Calculations on monoclinic SnGe [Cm, monoclinic] (cell parameters taken from AlGe) with HISS yield a calculated band gap of 0.0 eV.

With DFT (PBEsol), we obtain for orthorhombic Cd₂ZrO₄ [Pbam, orthorhombic] (cell parameters taken from Ca₂ZrO₄) a calculated band gap of 1.4 eV.

With r2SCAN50, we obtain for Cu2ZnSnS4 [I-42m] a calculated band gap of 4.2 eV.

With DFT (r2SCAN), we obtain for tetragonal TaPO₅ [P4/nmm, tetragonal] (at 5 GPa) a calculated band gap of 4.3 eV.

With optB88-vdW, we obtain for tetragonal Ag₄Pd₄Ge [I4/mmm, tetragonal] (cell parameters taken from Cu₄Ag₄Ge) a calculated band gap of 0.0 eV.

With HSE06+D3(BJ), we obtain for trigonal PtSnS₂Te₂ [P3m1, trigonal] a calculated band gap of 0.0 eV.

Calculations on Cr2WRh9 [P-3m1] with optB88-vdW yield a calculated band gap of 0.0 eV.

In experiments on Al0.6Ga0.4N (alloy, wurtzite, P63mc), the band gap is 4.72 eV (film, 295 K, optical transmission). Calculations on tetragonal Ga₂Al₃N₅ [I4/mmm, tetragonal] with r2SCAN+rVV10 yield a calculated band gap of 2.6 eV.

With evGW0@r2SCAN, we obtain for orthorhombic B₃N₂P [Imm2, orthorhombic] (biaxial ε∥ = +3.6%, (100) plane) a calculated band gap of 1.4 eV.

With hybrid DFT (HSE06), we obtain for tetragonal Cu₂Ni₂AsP [P4mm, tetragonal] a calculated band gap of 0.0 eV.

Experiment gives InAs (sphalerite, F-43m) a band gap of 0.36 eV (at Γ). Calculations on InAs [Pa-3] with DFT (r2SCAN) yield a calculated band gap of 0.0 eV.

With PBEsol0, we obtain for trigonal GaAsSiS [P3m1, trigonal] a calculated band gap of 2.3 eV.

Calculations on hexagonal Fe₆SiGe₂ [P6̄2m, hexagonal] with hybrid DFT (HSE06) yield a calculated band gap of 0.0 eV.

Calculations on tetragonal Al₂SnS [I4̄2d, tetragonal] with HSE12s yield a calculated band gap of 1.4 eV.

In the lab, BaO (Fm-3m) shows a band gap of 4.2 eV (single crystal). With GW (G0W0@LDA), we obtain for rock salt BaO a calculated band gap of 3.4 eV.

Calculations on Na3TeF [Pm-3m] (-2.4% biaxial strain in the (001) plane) with WC yield a calculated band gap of 2.3 eV.

Calculations on tetragonal Y₂TiInN [P4/mmm, tetragonal] with hybrid DFT (HSE06) yield a calculated band gap of 0.0 eV.

Calculations on monoclinic Ba₂Ag₅LaSe₅S [Cm, monoclinic] (biaxial ε∥ = +1%, (010) plane) with r2SCAN50 yield a calculated band gap of 4.4 eV.

Experimentally, BiTaO4 (phase not stated) has a band gap of 2.6 eV. Calculations on BiTaO4 [I41/a] with DFT (PBEsol) yield a calculated band gap of 3.3 eV.

With HSE06+D3(BJ), we obtain for monoclinic BiSb₃S₄Te₂ [Cm, monoclinic] (+2% [010] uniaxial strain) a calculated band gap of 0.9 eV.

With hybrid DFT (HSE06), we obtain for KSbTe2 [R3m] a calculated band gap of 1.0 eV.

Calculations on monoclinic RhBr₃ [C2/m, monoclinic] with GW (G0W0@HSE06) yield a calculated band gap of 3.1 eV.

With sX-LDA, we obtain for rhombohedral BaY₂Si₆ [R3̄m, rhombohedral] a calculated band gap of 0.0 eV.

Calculations on In4PAsSb2 [Pmm2] (+1% biaxial strain in the (001) plane, other dimensions held) with DFT (PBEsol) yield a calculated band gap of 0.0 eV.

Calculations on tetragonal MgCdHg₂Te₄ [P4̄2m, tetragonal] with vdW-DF3-opt2 yield a calculated band gap of 0.2 eV.

With hybrid DFT (HSE06), we obtain for tetragonal SrLa₃Zn₂ [P4/mmm, tetragonal] a calculated band gap of 0.0 eV.

Calculations on rhombohedral Al₆BP₇ [R3m, rhombohedral] with LC-ωPBE (remark: doubtful: the result may have an error that comes from the set-up or the analysis) yield a calculated band gap of 10.8 eV.

Calculations on rhombohedral Zn₂HfSnO₆ [R3, rhombohedral] with DFT (r2SCAN) yield a calculated band gap of 3.1 eV.

With HISS+SOC, we obtain for tetragonal SrLa₂S₂F₄ [I4/mmm, tetragonal] (biaxial ε∥ = -1%, (001) plane) a calculated band gap of 3.0 eV.

With EV93, we obtain for monoclinic CuCl₃ [C2/m, monoclinic] (-3.6% [001] uniaxial strain) a calculated band gap of 0.6 eV.

With HSE06+D3(BJ), we obtain for rhombohedral TiNb₃S₈ [R3m, rhombohedral] a calculated band gap of 0.0 eV.

With r2SCAN+D3(BJ), we obtain for B3AlP3Sb [Cm] a calculated band gap of 0.5 eV.